DFT results

r2SCAN meta-GGA run on Sc5Ir2O12 (C2/m) finished: volume per atom = 11.3 Å³/atom
r2SCAN+U (on a learned potential's structures, which DFT didn't relax again where its forces were small, with any size correction from that potential's own relaxations) run on FeYGe2O7 (P2_1/c), ion: Cu, by: interstitial, directions: 1 finished: copper interstitial migration energy along the most favorable pathway = 0.74 eV
r2SCANh run on Mo2Ni6Sb2O17 (R32) (remark: the magnetic order is undecided) finished: site magnetic moment (max.) = 1.70 Bohr magnetons, spontaneous magnetization = 0.00 T, energy gain of the FM state over the most stable alternative spin configuration = -14 meV per magnetic atom
r2SCAN meta-GGA run on Mn15KS15Cl (Cm) finished: net spin moment = 0.16 Bohr magnetons per atom
r2SCAN meta-GGA run on NaB13C2 (Imma) finished: net spin moment = 0.00 Bohr magnetons per atom
r2SCAN meta-GGA run on V2C (P-3m1), (01-12) surface finished: work function φ = 3.99 eV
r2SCAN, against HSE06's band edges run on CuLi2I3 (Cmc2_1), Te at the I position finished: acceptor charge transition level referenced to the VBM = 1.61 eV, depth ΔE of the deepest defect level from the closer of E_c and E_v = 1.61 eV, acceptor PL peak energy = 2.23 eV, classical capture barrier = 4.44 eV
HSEsol run on RhPdCu2ZnAl3 (R3m) finished: E_form = -0.69 eV per atom
r2SCAN meta-GGA run on Pt4Ir4W3Ta (C2/m) finished: net spin moment = 0.00 Bohr magnetons per atom
r2SCAN meta-GGA run on Ti2Sc3Ge3(0 2 1) surface (Pnma) finished: work function φ = 3.62 eV
r2SCAN meta-GGA run on Nb5Ru3O16 (P-42_1m), neutral O monovacancy finished: M_tot(with vacancy) − M_tot(pristine) = 0.26 Bohr magnetons
HSEsol run on wurtzite-derived Zn2SbN3 (Cmc21) finished: calculated electronic band gap = 1.62 eV [expt.: Zn2SbN3 (alloy, P63mc): band gap 1.55 eV (film, 4.25 K, near-band-edge photoluminescence)]
r2SCAN meta-GGA run on Au2Cd2O7 (Imma) finished: net spin moment = 0.00 Bohr magnetons per atom
r2SCAN meta-GGA run on Ca5TeS4 (R-3m) finished: shear modulus μ = 39 GPa, E-modulus = 95 GPa
HSE06 hybrid DFT run on (VO)2P2O7 (Pbcn) finished: calculated electronic band gap = 3.63 eV
r2SCAN meta-GGA run on W3Hf2C5 (P6_3/mmc) finished: net spin moment = 0.00 Bohr magnetons per atom
r2SCAN meta-GGA run on Mn2W2SiB4 (Immm) finished: net spin moment = 0.48 Bohr magnetons per atom
DFT (PBEsol) run on Ta3ZnS6 (P2_1/m) finished: calculated density = 7.17 g/cc, formation energy ΔE_cp relative to the most competing phases = 132 meV/atom, N(E_F) = 0.37 per eV per atom
r2SCAN meta-GGA run on tantalum monoxide (C2/m) finished: E_form = -1.93 eV per atom
r2SCAN meta-GGA run on Cu35NiGe4(0 0 1) surface (Pmm2) (remark: on the Cu side of (001), next to Cu) finished: dissociative adsorption barrier of gas-phase H2O (r2SCAN) = 0.37 eV, activation barrier E_a for H2O(ads) dissociation calculated with the r2SCAN functional = 0.93 eV, H2O dissociation TS energy (r2SCAN) = 0.37 eV, H2O dissociated-state energy with the fragments next to each other (r2SCAN meta-GGA) = -0.62 eV
r2SCAN meta-GGA run on CoMn3Ti2 (P6_3/mmc) finished: shear modulus μ = 77 GPa, E-modulus = 182 GPa
r2SCAN meta-GGA run on Cr2TiB4(0 0 1) surface (Immm) finished: surface energy σ = 2.61 J m⁻²
r2SCAN meta-GGA run on ZnTl2B2O5 (C2/c) finished: volume per atom = 15.3 Å³/atom
r2SCAN, against HSE06's band edges run on tetragonal scheelite BiVO4 (I41/a), Ca on Bi's site finished: position of the defect's donor level below E_CBM = 3.02 eV, acceptor charge transition level referenced to the VBM = 0.27 eV, depth ΔE of the deepest defect level from the closer of E_c and E_v = 0.27 eV
HSE06 hybrid DFT run on Al4Sr2PoTe7 (C2) finished: calculated electronic band gap = 2.05 eV
DFT (PBEsol) run on Cu2SeS (I-42d) finished: volume per atom = 18.2 Å³/atom
r2SCAN+U run on Rh3NiO8 (Fmmm) finished: calculated density = 6.72 g/cc, formation energy ΔE_cp relative to the most competing phases = 42 meV/atom, N(E_F) = 0.37 per eV per atom
r2SCAN+U run on V8Ni11O32 (P-1) finished: B_0 = 128 GPa
r2SCAN+rVV10 run on CdI2-type vanadium(II) chloride finished: energy of exfoliation = 14.1 meV/Å²
r2SCAN meta-GGA run on MgZnAs4 (F222), (010) surface finished: surface energy σ = 0.58 J m⁻²
r2SCAN meta-GGA run on Ba3W2O9 (R-3c) finished: calculated density = 7.35 g/cc, formation energy ΔE_cp relative to the most competing phases = -2 meV/atom, E_coh = 6.30 eV per atom
HSE06 hybrid DFT run on Sr3Cu2Mo4O16 (P-1) finished: E_form = -2.19 eV per atom